Computed values

Task: estimate the MACE-MPA-0 (machine-learned potential) result for KBiTi₂O₆ (space group Fm-3m).
Answer: average volume per atom 12 Å^3/atom

Task: estimate the PBEsol result for Sn₂SbAuTe₅ (space group P3m1).
Answer: density of states within about 0.2 eV of the Fermi energy 0.526 states/eV per atom

Task: estimate the LDA result for ordered W₀.₁₂₅Mo₀.₈₇₅ (space group P2/m) (-1.2% (100) biaxial strain).
Answer: average volume per atom 15 Å^3/atom

Q: What does GFN1-xTB (tight binding) give for ordered Ga₀.₅Al₀.₅P₀.₂₅As₀.₇₅ (space group Cm) (uniaxial [100] strain of +2%)?
A: The average volume per atom is 23 Å^3/atom.

Q: What does PBE give for WTiO4 (space group Cmmm) (-2% uniaxial strain along [100])?
A: The length of lattice vector a is 6.551 Å, the unit-cell edge length b is 6.911 Å, the c-axis length is 2.905 Å, the mass density is 7.466 g/cm3, the average nearest-neighbor distance is 1.977 Å and the minimum first-shell distance around Ti is 1.966 Å.

Q: What does r2SCAN give for TiSi₂O₆ (space group C2) (remark: without LO-TO splitting)?
A: The highest optical phonon frequency at Γ is 1109 cm⁻¹.

Q: What does PBEsol give for Si₂CGe (space group P3m1) (uniaxial [11-20] strain of +2.4%) (remark: doubtful)?
A: The E(ε) − E(0) is 2.661 meV/atom.

Task: estimate the rev-vdW-DF2 result for CdSnS₂ (space group P-6m2).
Answer: length of lattice vector a 4.130 Å, c-axis length 16.50 Å, mass density 4.025 g/cm3 and average nearest-neighbor distance 2.559 Å

Task: estimate the MACE-MPA-0 (machine-learned potential) result for InBN₂ (space group P3m1).
Answer: average volume per atom 11 Å^3/atom

When W0.5Mo0.5S2 (R3m) is measured, the optical gap is 1.87 eV (nanostructure, 1 layer, 295 K, reflectance contrast).
Q: What does PBE+D3(BJ) give for ordered W₀.₅Mo₀.₅S₂ (space group R3m) (+1% (0001) biaxial strain)?
A: The theoretical band gap Eg is 0.7 eV.

Task: estimate the PBE0+D3(BJ)-ATM result for ordered Mg₂Ge₀.₅Si₀.₅O₄ (space group F-43m) (lattice parameters set to Mg₄SnSiO₈ values).
Answer: theoretical band gap Eg 6.0 eV

Task: estimate the r2SCAN result for rock salt YN (remark: without LO-TO splitting).
Answer: highest optical phonon frequency at Γ 205 cm⁻¹